M06-SX predicts that SrNb2S6 in P-31m has a theoretical smallest direct gap of 2.148 eV and a median of the energy distribution of optical transitions of 3.928 eV.
rev-vdW-DF2 predicts that As4 Te3 in #166 (+1.5% [0001] uniaxial strain) (remark: doubtful: the k-mesh, or the interpolation on it, may be too coarse) has a density of electronic states g(E) within roughly 0.4 eV on either side of the Fermi level of 0.214 states/eV per atom.
SCAN+rVV10 predicts that Se3 Te1 V2 in #187 has a net magnetic moment μ of 0.34 μB per atom.
r2SCAN gives C3 Si1 Ta3 Zr1 in #160 a theoretical VBM–CBM gap of 0.00 eV.
LDA predicts that ZnAl2HfN4 in I-42m has a c13 of 162.4 GPa, a c33 of 276.6 GPa, a c44 of 98.71 GPa, a Hill-averaged Poisson ratio of 0.329, a polycrystalline longitudinal elastic wave velocity vl of 6.722 km s⁻¹ and a transverse sound velocity vt of the polycrystalline aggregate of 3.392 km s⁻¹.
HSE06+D3 predicts that C₁₄H₁₄N₄O₄ in #2 (remark: doubtful: two programs disagree under rVV10) has a cell length b of 8.754 Å and a minimum first-shell distance around H of 1.031 Å.
r2SCAN predicts that Co2 Ni2 Pd1 Pt5 in #10 (+1% [100] uniaxial strain) has a cell length a of 4.657 Å, a cell length b of 2.700 Å, a unit-cell parameter c of 11.00 Å, a density of 15.93 g/cm3, an average nearest-neighbor distance of 2.629 Å and a minimum first-shell distance around Ni of 2.639 Å.
LDA predicts that Mn2FeGa in P4/mmm has a net magnetic moment μ of 1.33 μB per atom. Measurements on Mn2FeGa (tetragonal Heusler (D0_22-type), I4/mmm) find a saturation moment per atom of 0.1775 μB (5 K, magnetometry).